According to MACE-MPA-0 (machine-learned potential), rhombohedral Sc4IrNi2Zn in R-3m, #166 (-1.5% uniaxial strain along [1-100], other dimensions held) has an E_strained − E_unstrained of 2.093 meV atom⁻¹ and a uniaxial normal stress (compression negative) of -2.695 GPa. According to GGA-PBEsol, hexagonal Ni3Sn in P6_3/mmc, #194 (+3% uniaxial strain along [11-20]) has a density of states within about 0.2 eV of the Fermi energy of 0.627 states/eV per atom, an E_strained − E_unstrained of 6.661 meV atom⁻¹ and a uniaxial normal stress (compression negative) of 5.438 GPa. According to GGA-PBEsol, Ti4Mn3Fe in I4/mmm (+0.8% uniaxial strain along [001]) has a density of states within about 0.4 eV of the Fermi energy of 1.064 states/eV per atom, an E_strained − E_unstrained of 0.817 meV atom⁻¹ and a uniaxial normal stress (compression negative) of 2.517 GPa. According to GGA-PBEsol, tetragonal Co2PtNi in P4/mmm, #123 has a density of states within about 0.2 eV of the Fermi energy of 1.047 states/eV per atom, a mean Fermi speed of 3.286 10⁵ m/s, a spin polarization near E_F of -62.62 %, a largest local spin magnetic moment μ_spin of 1.758 μ_B, an E_MAE (easy axis > 0) of 0.333 meV atom⁻¹ and a magneto-crystalline anisotropy energy (MAE) per volume (positive values favour an easy axis) of 4.564 MJ/m³. At the N12 level, trigonal SrPtTeO6 in P312, #149 shows a theoretical band gap of 2.35 eV. According to GGA-PBEsol, monoclinic Zn4TeSSe2 in Cm, #8 (-2.4% uniaxial strain along [010]) has a volume of 22.6 Å³ per atom. According to PET-OMAD-S (machine-learned potential), rhombohedral Pb2HgSnTe4 in R3m, #160 has a C44 of 5.29 GPa, a polycrystalline Poisson's ratio ν (Hill average) of 0.447, a polycrystalline longitudinal sound velocity of 2.413 km s⁻¹, a shear sound speed (polycrystalline) of 0.746 km s⁻¹ and a θ_D from elastic constants of 80.44 K. According to MACE-MPA-0 (machine-learned potential), monoclinic Sr2SnGeO6 in C2/m, #12 has an isotropic shear modulus μ (Hill approximation) of 67.84 GPa, a VRH Young's modulus of 177.8 GPa, a polycrystalline Poisson's ratio ν (Hill average) of 0.310, a polycrystalline longitudinal sound velocity of 6.346 km s⁻¹, a shear sound speed (polycrystalline) of 3.328 km s⁻¹ and a θ_D from elastic constants of 477.0 K. At the rMS-RPBEl level, rhombohedral Fe3PtSi4 in R3, #146 (remark: doubtful: it includes the strain energy of another functional's geometry) shows an E_f of -0.47 eV/atom. At the r²SCAN level, Ag2AlGaS2Te2 in C2 shows a volume of 25.6 Å³ per atom. According to r²SCAN, trigonal Pd2In3 in P-3m1, #164 (+2.4% biaxial strain in the (0001) plane, other dimensions held) has a reflectivity at 589 nm of 60.10 %, a refractive index at 589 nm of 2.922, an optical constant k at λ = 589 nm of 3.729, a refractive index at 193 nm of 1.177 and an optical constant k at λ = 193 nm of 1.875. At the r²SCAN level, cubic K2AgRhCl6 in Fm-3m, #225 shows a volume of 24.8 Å³ per atom. According to GGA-PBEsol, rhombohedral Ru3NiSi4 in R3, #146 (on the lattice of Fe3NiSi4) has a density of states within about 0.2 eV of the Fermi energy of 0.589 states/eV per atom. According to GGA-PBEsol, monoclinic Hg2PbBi5 in Cm, #8 (+2.4% biaxial strain in the (010) plane) has a volume of 29.6 Å³ per atom. According to HSE06+D3(BJ), triclinic C10H8Cl2AgI2N2 in P-1, #2 (remark: doubtful: a missing or small moment may come from starting with too little spin, or none) has a density of states within about 0.4 eV of the Fermi energy of 0.102 states/eV per atom. According to LDA, cubic TiFe4In in F-43m, #216 (+2.4% biaxial strain in the (111) plane) (remark: doubtful) has a net magnetic moment μ of 0.94 Bohr magnetons per atom. At the r²SCAN level, monoclinic Ba2Cu2HfS5 in C2/m, #12 shows an isotropic shear modulus μ (Hill approximation) of 33.65 GPa, a VRH Young's modulus of 85.07 GPa, a polycrystalline Poisson's ratio ν (Hill average) of 0.264, a polycrystalline longitudinal sound velocity of 4.355 km s⁻¹ and a shear sound speed (polycrystalline) of 2.466 km s⁻¹. At the r²SCAN level, monoclinic ordered Zr0.5Ti0.5N in C2, #5 (-4.5% biaxial strain in the (010) plane, other dimensions held) shows a density of states within about 0.4 eV of the Fermi energy of 0.348 states/eV per atom, an E_strained − E_unstrained of 100.3 meV atom⁻¹ and a mean in-plane stress σ_∥ (positive = tensile) of -36.66 GPa. According to CHGNet 0.3.0 (machine-learned potential), CsInI3 in R-3 (+1.5% biaxial strain in the (0001) plane, other dimensions held) has an E_strained − E_unstrained of 1.397 meV atom⁻¹ and a mean in-plane stress σ_∥ (positive = tensile) of 0.273 GPa. At the HSE06 level, orthorhombic Pt3Fe2Ni2 in Imm2, #44 (at 15 GPa) shows a density of states within about 0.2 eV of the Fermi energy of 0.371 states/eV per atom, a spin polarization near E_F of -38.78 % and a largest local spin magnetic moment μ_spin of 3.293 μ_B. At the mBEEF level, orthorhombic Ti2Ag3Al3 in Pmmm, #47 (remark: doubtful: it includes the strain energy of another functional's geometry) shows an E_f of -0.22 eV/atom. In experiments on unstrained SrO2 (I4/mmm), the volume is 13.76 Å³/atom (diffraction). According to PET-OMat-S (machine-learned potential), orthorhombic SrO2 in Pnma, #62 (+0.8% biaxial strain in the (001) plane) has a volume of 17.8 Å³ per atom. At the r²SCAN level, monoclinic W2O5 in C2/c, #15 (-3% biaxial strain in the (001) plane) shows a maximum distance from W to its first-shell neighbors of 2.097 Å and a strain component in the direction normal to (001) of 3.454 %. According to HSE06, cubic Ti2Ir6B in Fm-3m, #225 has a density of states within about 0.2 eV of the Fermi energy of 0.269 states/eV per atom. At the GGA-PBEsol level, CoNi2Ag3Al6 in Pm shows a volume of 13.7 Å³ per atom. According to HSE06, Nb2P3 in C2/m has a density of states within about 0.2 eV of the Fermi energy of 0.359 states/eV per atom. At the HSE06 level, rhombohedral KRbSn2O3 in R-3m, #166 shows a theoretical band gap of 1.77 eV. At the r²SCAN level, tetragonal Hf2GeSiO8 in I-4, #82 (+1.5% biaxial strain in the (001) plane) (remark: doubtful) shows a m_h* (harmonic average over directions) of 1.576 mₑ and an E_strained − E_unstrained of 6.596 meV atom⁻¹. At the HSE06 level, tetragonal MnFe2PdNi2 in P4mm, #99 (remark: doubtful: it relaxed to a cell whose proportions differ from the given one's by over 8%) shows a net magnetic moment μ of 2.20 Bohr magnetons per atom. At the r²SCAN level, Zr6AuZn in Pm-3 shows a density of states within about 0.2 eV of the Fermi energy of 1.042 states/eV per atom. According to r2SCAN+rVV10, orthorhombic C3H5I5NNb in Pna2_1, #33 has a volume of 23.6 Å³ per atom. According to HSE06, Pt2CuAl in P4/mmm has a density of states within about 0.2 eV of the Fermi energy of 0.155 states/eV per atom and a mean Fermi speed of 8.205 10⁵ m/s.